DFT results

Crystal & Space group & System & Method & Remark & Result & measured \\
\hline
monoclinic HfZrNb$_2$O$_8$ & Cm, #8 & - & GGA-PBE & - & ΔE$_f$ -2.96 eV per atom & - \\
Hf2MoTiO8 & P-4m2 & - & r²SCAN & - & calculated band gap 0.00 eV & - \\
orthorhombic Y$_3$BiO$_4$Se$_2$ & Amm2, #38 & - & GGA-PBEsol & - & calculated direct gap E$_g$,dir 2.056 eV & - \\
NbAs & I41md & +2.4% uniaxial strain along [001] & GGA-PBEsol & doubtful: the k-mesh, or the interpolation on it, may be too coarse; without LO-TO splitting & highest-frequency Γ mode without LO–TO splitting 271 1/cm & unstrained NbAs (non-centrosymmetric body-centred tetragonal (NbAs type), I41md): highest zone-centre phonon = 268.2 cm⁻¹ (single crystal, 300 K, polarized micro-Raman) \\
trigonal TiW$_3$CN$_3$ & P3m1, #156 & - & GGA-PBEsol & - & ΔE$_f$ -0.59 eV per atom & - \\
monoclinic CdZn$_3$Se$_2$Te$_2$ & Pm, #6 & - & GGA-PBEsol & - & ΔE$_f$ -0.49 eV per atom & - \\
orthorhombic In$_3$AsSb$_2$ & Imm2, #44 & P = 1 GPa & GGA-PBEsol & without LO-TO splitting & highest-frequency Γ mode without LO–TO splitting 215 1/cm & - \\
Pb2SnRuO6 & P4/mmm & - & SevenNet-l3i5 (machine-learned potential) & - & min. optical phonon freq. at Γ (imag. as negative) -98.71 1/cm & - \\
rhombohedral Zn$_2$SnGeO$_6$ & R3, #146 & ε_[0001] = +1.5%, uniaxial & GGA-PBEsol & - & unit-cell parameter a 5.142 Å; lattice parameter c 13.79 Å; theoretical density 6.598 g/cm^3; mean nearest-neighbour (NN) spacing 1.947 Å; minimum first-shell coordination distance d$_{min}$ of Ge 1.898 Å; maximum distance from Ge to its first-shell neighbors 1.953 Å & - \\
rhombohedral Hf$_2$Zr$_3$O$_{10}$ & R-3m, #166 & - & SevenNet-l3i5 (machine-learned potential) & - & cell volume per atom 11.2 Å³ per atom & - \\
trigonal Ta$_4$WHfC$_6$ & P3m1, #156 & - & PET-OMAD-S (machine-learned potential) & - & ΔE$_f$ -0.62 eV per atom & - \\
trigonal MnPtTe$_2$ & P-3m1, #164 & - & GGA-PBEsol & - & electronic density of states near the Fermi level (within about 0.2 eV) 0.606 states/eV per atom; mean Fermi velocity ⟨v$_F$⟩ 5.538 10⁵ m/s; spin polarization around the Fermi energy -11.68 %; maximum local spin moment 3.784 Bohr magnetons & - \\
tetragonal H$_2$O & P4$_2$nm, #102 & ε_[001] = +2.4%, uniaxial & r2SCAN+D3(BJ) & doubtful & cell volume per atom 5.9 Å³ per atom & unstrained H2O (R-3): volume = 8.32 Å³/atom (diffraction) \\
monoclinic CaZn$_2$O$_3$ & C2, #5 & - & GGA-PBE & - & average electron effective mass 0.30 m0 & - \\
monoclinic Y$_2$TaNbO$_8$ & C2, #5 & - & HSE06@PBE & - & calculated band gap 5.65 eV & - \\
cubic SiSn & Pm-3m, #221 & - & RPBE & - & mean Fermi velocity ⟨v$_F$⟩ 13.68 10⁵ m/s & - \\
tetragonal Pb$_2$SnTiO$_6$ & I4mm, #107 & - & MACE-MPA-0 (machine-learned potential) & - & C44 1.29 GPa; Poisson's ratio (Voigt–Reuss–Hill average) 0.393 & - \\
Ga2SeS & P63mc & -0.5% biaxial strain in the (0001) plane & r2SCAN+D4 & - & average electron effective mass 0.48 m0 & - \\
cubic Sr$_2$AlSbO$_6$ & Fm-3m, #225 & ε_[110] = +2.25%, uniaxial & PW91 & - & hole conductivity effective mass (directional harmonic mean) 0.997 m0 & - \\
Sb & - & 2D form & r²SCAN & doubtful: it relaxed to a cell whose proportions differ from the given one's by over 8% & conduction band minimum below the vacuum level 3.69 eV & - \\
tetragonal Mg$_2$TiO$_4$ & - & (001) biaxial strain, ε = -4.5% & AM05 & - & cell volume per atom 10.3 Å³ per atom & - \\
trigonal Sn$_3$S$_2$Se & P-3m1, #164 & - & GGA-PBE & - & unit-cell parameter a 4.186 Å; lattice parameter c 10.25 Å; theoretical density 5.330 g/cm^3; mean nearest-neighbour (NN) spacing 2.947 Å; minimum first-shell coordination distance d$_{min}$ of S 2.933 Å; maximum distance from S to its first-shell neighbors 2.933 Å & - \\
trigonal Mo$_3$CrS$_4$Se$_4$ & P3m1, #156 & ε_[11-20] = +0.8%, uniaxial & rVV10 & - & unit-cell parameter a 3.260 Å; lattice parameter c 25.36 Å; theoretical density 5.549 g/cm^3; mean nearest-neighbour (NN) spacing 2.463 Å; minimum first-shell coordination distance d$_{min}$ of Mo 2.434 Å; maximum distance from Mo to its first-shell neighbors 2.562 Å & - \\
fcc Co & - & - & PBE+SOC & - & electronic density of states near the Fermi level (within about 0.2 eV) 1.175 states/eV per atom; mean Fermi velocity ⟨v$_F$⟩ 3.647 10⁵ m/s; maximum local spin moment 1.696 Bohr magnetons & Co (cubic close-packed (fcc), nanocrystalline, Fm-3m): ordered moment = 1.8 μB (film, 21.6 nm, for Co, 300 K, SQUID magnetometry) \\